First-principles data

We ran RPBE on ThTe2 (P-3m1) (compare: structure) and found that its volume in RPBE is 53.85 Å³ per atom and its formation energy in RPBE is -1.226 eV per atom.

When Zn2VN3 (Cmc21) is calculated with the RPA on formation and cohesion (on PBEsol's orbitals), the cohesive energy by the RPA is 3.99 eV per atom and the formation energy by the RPA is -0.39 eV per atom.

When HfFe2 (Fd-3m) is measured, the net moment is 1.12 μB/atom (at 4.2 K). We ran r2SCAN meta-GGA on cubic Laves phase HfFe2 and found that its largest atomic moment is 2.46 μB, its magnetisation is 0.99 T, its size of the spin polarisation at Fermi level is 5 % and its lead of parallel spins over the best other order is 116 meV per magnetic atom.

We ran DFT (PBE) on SiN (Cmc21) and found that its volume is 12.9 Å³ per atom.

When Li5Fe2N4 (C2) is calculated with r2SCAN+rVV10, the formation energy is -0.46 eV per atom.

When CaHgO2 (R-3m) is calculated with r2SCAN meta-GGA, the volume is 17.2 Å³ per atom.

We ran r2SCAN+rVV10 on LuAuSe2 (Pnma) and found that its calculated band gap is 1.47 eV.

We ran HSEsol on NaScSe2 (R-3m) and found that its formation energy is -1.81 eV per atom.

When RbScO2 (P-6m2) is calculated with HSE06 hybrid DFT, the magnetic moment is 0.00 μB per atom.

When SrPd3Ga2 (P6/mmm) is calculated with r2SCAN meta-GGA, the volume is 18.5 Å³ per atom.

When NaMn2O3(OH) (P21/m) is calculated with r2SCAN+U+rVV10, the density is 4.15 g/cm³ and the energy above competing phases is 20 meV/atom.

We ran r2SCAN+D4 on AgS (C2/m) and found that its density is 5.57 g/cm³ and its energy above competing phases is 71 meV/atom.

When SrCuCrS3 (Cmcm) is calculated with r2SCAN meta-GGA, the density is 4.44 g/cm³, the energy above competing phases is 48 meV/atom and the cohesive energy is 4.30 eV/atom.

In experiments on AlP (F-43m), the smallest direct gap is 3.62 eV (experimental value from Madelung's handbook). In experiments on AlP (cubic, F-43m), the density is 2.4 g/cm³ (300 K). We ran HSE06 hybrid DFT on AlP (P42/mnm) and found that its calculated least direct gap is 2.58 eV, its density is 2.24 g/cm³ and its energy above competing phases is 70 meV/atom.

As measured, Cs2NbF6 (P-3m1) has a volume of 19.50 Å³/atom (293 K, diffraction). We ran r2SCAN meta-GGA on Cs2NbF6 (C2/m) and found that its volume is 19.2 Å³ per atom.

When BaAlSi (P-6m2) is calculated with r2SCAN meta-GGA, the volume is 27.9 Å³ per atom.

We ran r2SCAN linear response, Monte Carlo on MnGeTe3 (R-3) (transition: Curie) and found that its Curie temperature by linear response is 269 K.

When Nb3AlC2 (P63/mmc) is calculated with r2SCAN meta-GGA, the formation energy is -0.64 eV per atom.

In the lab, K2ZnF4 (I4/mmm) shows a volume of 15.42 Å³/atom (diffraction). When K2NiF4-type K2ZnF4 is calculated with HSE06 hybrid DFT, the volume is 15.7 Å³ per atom.

As measured, CdS (greenockite, P63mc) has a bulk modulus of 62.7 GPa (single crystal, 298 K, adiabatic). As measured, CdS (hexagonal, P63mc) has a shear modulus of 15 GPa (polycrystal, 293 K) and a Young's modulus of 42 GPa (polycrystal, 293 K). We ran HSE06 hybrid DFT on NaCl-type CdS and found that its bulk modulus in HSE06 is 81 GPa, its shear modulus in HSE06 is 38 GPa and its Young's modulus in HSE06 is 98 GPa.

We ran r2SCAN meta-GGA on MnGeF8 (Imm2) and found that its density is 4.14 g/cm³, its energy above competing phases is 20 meV/atom and its cohesive energy is 3.94 eV/atom.

We ran r2SCAN+U on Rb2VO3 (C2/m) and found that its largest atomic moment is 0.57 μB, its magnetisation is 0.00 T and its lead of parallel spins over the best other order is -74 meV per magnetic atom.

When Ba4HfTi3O12 (R3m) is calculated with r2SCANh, the calculated band gap is 3.95 eV.

When Ba2CaMoO6 (Fm-3m) is calculated with r2SCAN meta-GGA, the magnetic moment is 0.00 μB per atom.